| compound | space group | case | functional | remark | electron affinity [eV] | experiment |
|---|---|---|---|---|---|---|
| monoclinic GaAlS₂Se(010) surface | Cm, #8 | 11.2 Å thick film | PBEsol+D3(BJ) | - | 4.16 | - |
| V2Ti2O7 | P-1 | (010) surface, 15.0 Å film | DFT (r2SCAN) | - | 5.21 | - |
| rhombohedral PbSnSe₂(11-20) surface | R-3m, #166 | 8.5 Å thick film | DFT-LDA | - | 3.94 | - |
| GaAlNAs | P2221 | (110) surface, 10.7 Å film | HSEsol | doubtful: this k-mesh is coarse for a metal | 4.52 | - |
| monoclinic RhClI₂ | C2/m, #12 | 2D sheet, 2-layer slab | MS0 | - | 4.27 | - |
| paratellurite (TeO₂) | - | (100) facet, 12.1 Å thick film | hybrid DFT (HSE06) | - | 2.30 | - |
| orthorhombic GaTaO₄(110) surface | Pnc2, #30 | 8.5 Å thick film | DFT (PBEsol) | - | 5.05 | - |
| rhombohedral YLuO₃(11-20) surface | R3c, #161 | 11.4 Å thick film | DFT (r2SCAN) | - | 2.02 | - |
| TiRhAs | F-43m | (110) surface, 8.2 Å film | DFT (PBEsol) | - | 4.09 | - |
| monoclinic MgMoO₄ | C2/c, #15 | 2D sheet, 2-layer slab | r2SCAN+D3(BJ)-ATM | - | 4.89 | - |
| tetragonal Be₂Y₂SiO₇(100) surface | P-42₁m, #113 | 10.9 Å thick film | optB86b-vdW | - | 2.03 | - |
| monoclinic Sc₄BBrCl₄(010) surface | C2/m, #12 | 3.6 Å thick film | DFT (r2SCAN) | - | 2.63 | - |
| Sn₂PtS₆ | - | neutral Sn monovacancy (V_Sn) in a sheet, 27-atom host supercell | DFT (PBEsol) | - | 4.72 | - |
| epsilon-InSe | P-6m2, #187 | 2D sheet, 2-layer slab | HSE06@PBE | - | 4.31 | InSe (layered, R3m): electron affinity = 4.45 eV (few layers) |
| monoclinic Ag₂AuGaF₆(010) surface | C2/m, #12 | 4.3 Å thick film | DFT (r2SCAN) | - | 4.40 | - |
| orthorhombic CdHg₄Se₃Te₂(100) surface | Imm2, #44 | 8.9 Å thick film | vdW-DF3-opt2 | - | 4.83 | - |
| orthorhombic BaZnOS(100) surface | Pca2₁, #29 | 6.2 Å thick film | hybrid DFT (HSE06) | - | 1.50 | - |
| orthorhombic Ge₃Si(010) surface | Pmm2, #25 | H-terminated 13.0 Å slab | DFT (PBEsol) | - | 3.89 | - |
| orthorhombic Ag₃PTe₄(100) surface | Pmn2₁, #31 | 8.7 Å thick film | vdW-DF | - | 3.34 | - |
| tetragonal CaMgSi₂P₄(100) surface | I-4, #82 | 9.5 Å thick film | DFT (r2SCAN) | - | 4.62 | - |
| tetragonal Cd₂Zn₃Se₅(100) surface | I-4m2, #119 | 6.1 Å thick film | DFT (r2SCAN) | - | 3.80 | - |
| monoclinic CaLaAgTe₃(010) surface | P2₁/m, #11 | 10.8 Å thick film | DFT (r2SCAN) | - | 3.90 | - |
| tetragonal Al₂SiSe(110) surface | I-42d, #122 | 10.1 Å thick film | r2SCAN+D3(BJ) | - | 4.50 | - |
| monoclinic K₂PbSSe(010) surface | P2₁/m, #11 | 10.8 Å thick film | MVS | - | 2.16 | - |